1. double perovskite La₂LiO₆Ta, at a pressure of 6 GPa: r²SCAN volume 12.3 Å³/atom
2. monoclinic CuO (C2/c): GGA-PBEsol (remark: doubtful: it relaxed to a cell whose proportions differ from the given one's by over 8%) volume 10.7 Å³/atom [measured: volume 10.13 Å³/atom (diffraction)]
3. Ba₂Fe₃O₅ (No. 71): r²SCAN volume 14.2 Å³/atom
4. CuFe2IO6 (R3): CHGNet 0.3.0 (machine-learned potential) (remark: not the ground state) volume 11.6 Å³/atom
5. CrFe₄V₅ (No. 123): GGA-PBEsol volume 11.5 Å³/atom
6. Cd2Hg2SeTe3 (P1): GGA-PBEsol volume 33.0 Å³/atom
7. Pb₂S₃Sn (No. 59), (001) biaxial strain, ε = +0.5%: GGA-PBEsol volume 25.3 Å³/atom
8. Cd₈Mg₂SSeTe₈ (No. 1), at a pressure of 6 GPa: PET-OMat-S (machine-learned potential) volume 30.1 Å³/atom
9. Co₆Ir₃MoNb₂ (No. 47), (001) biaxial strain, ε = +1.2%: GGA-PBEsol volume 12.7 Å³/atom
10. IrRu₈ (No. 139): SevenNet-l3i5 (machine-learned potential) volume 14.0 Å³/atom
11. SZn (No. 156): GGA-PBEsol volume 19.2 Å³/atom [measured: SZn (4-layer polytype, P63mc): volume 19.81 Å³/atom (diffraction)]
12. AgAlAu (No. 65): EAM (force field) (remark: doubtful: it relaxed to a cell whose proportions differ from the given one's by over 8%) volume 17.3 Å³/atom